Computed values

crystal, case, functional, computed min. direct gap [eV], experimental value
MgGeO₃ ilmenite, "(112̄0)-oriented surface, film thickness 4.9 Å", DFT (PBE), 2.921, "bulk MgGeO3 (Pbca): optical gap = 5.68 eV (polycrystal, 295 K, diffuse reflectance)"